Computed values

r²SCAN predicts that orthorhombic Ta<sub>2</sub>VN<sub>5</sub> (Cmc2<sub>1</sub>) has an atomic volume of 12.2 Å3/atom. r²SCAN predicts that TaNb3Mn8AlSn3 (Pm-3m) has an atomic volume of 16.1 Å3/atom. r2SCAN+U gives rhombohedral Al<sub>2</sub>RuVO<sub>6</sub> (R3) an atomic volume of 9.4 Å3/atom. r2SCAN+U predicts that monoclinic LiFe(SO<sub>4</sub>)F (C2/m) has an atomic volume of 11.2 Å3/atom. r2SCAN+rVV10 gives ScGaHfO5 (Pnma) an atomic volume of 11.1 Å3/atom. As measured, CaSnO3 (Pnma) has a volume of 12.42 Å³/atom (diffraction). r²SCAN predicts that orthorhombic CaSnO<sub>3</sub> (Pnma) has an atomic volume of 12.4 Å3/atom. r²SCAN gives Sr4Be3Si20 (Pm-3n) an atomic volume of 19.5 Å3/atom. r2SCAN+rVV10 predicts that monoclinic GeSeS<sub>3</sub> (C2) has an atomic volume of 26.7 Å3/atom. r²SCAN gives monoclinic Cr<sub>2</sub>FeP<sub>3</sub> (P2<sub>1</sub>/c) an atomic volume of 12.6 Å3/atom. r²SCAN predicts that CaIn3Ge4 (P-3m1) has an atomic volume of 25.1 Å3/atom. r²SCAN gives orthorhombic Zn<sub>3</sub>InSi (Cmcm) an atomic volume of 18.0 Å3/atom. r²SCAN predicts that La8Fe4Ti4P3N12S (P4mm) has an atomic volume of 15.5 Å3/atom. r2SCAN+rVV10 gives tetragonal GaGe<sub>2</sub>As (I-42d) an atomic volume of 22.9 Å3/atom. r²SCAN gives rhombohedral Ta<sub>2</sub>ON<sub>2</sub> (R-3m) an atomic volume of 11.8 Å3/atom. r2SCAN+rVV10 predicts that orthorhombic XeBr<sub>2</sub> (Pmma) has an atomic volume of 39.9 Å3/atom. As measured, PtGa2 (Fm-3m) has a volume of 17.21 Å³/atom (diffraction). PBEsol gives PtGa2 (I41/acd) an atomic volume of 16.7 Å3/atom. Experimentally, Ca2AsI (R-3m) has a volume of 31.10 Å³/atom (diffraction). HSE06 predicts that cubic Ca<sub>2</sub>AsI (Fd-3m) has an atomic volume of 30.9 Å3/atom. r²SCAN gives tetragonal ScAsO<sub>4</sub> (I4<sub>1</sub>/a) an atomic volume of 10.3 Å3/atom. r²SCAN gives hexagonal Ta<sub>3</sub>O<sub>4</sub>N (P-6c2) an atomic volume of 11.9 Å3/atom. r²SCAN predicts that monoclinic ZrTi<sub>2</sub>Nb (P2<sub>1</sub>/m) has an atomic volume of 19.2 Å3/atom. r2SCAN+rVV10 gives hexagonal Mg<sub>4</sub>BAsSe<sub>4</sub> (P6<sub>3</sub>mc) an atomic volume of 19.2 Å3/atom. r2SCAN+U predicts that CrV3O8 (P-1) has an atomic volume of 11.4 Å3/atom. r2SCAN+rVV10 predicts that CoGe2Se6 (C2/m) has an atomic volume of 23.9 Å3/atom. r²SCAN gives tetragonal Fe<sub>3</sub>Ga<sub>2</sub> (I4/mmm) an atomic volume of 12.7 Å3/atom.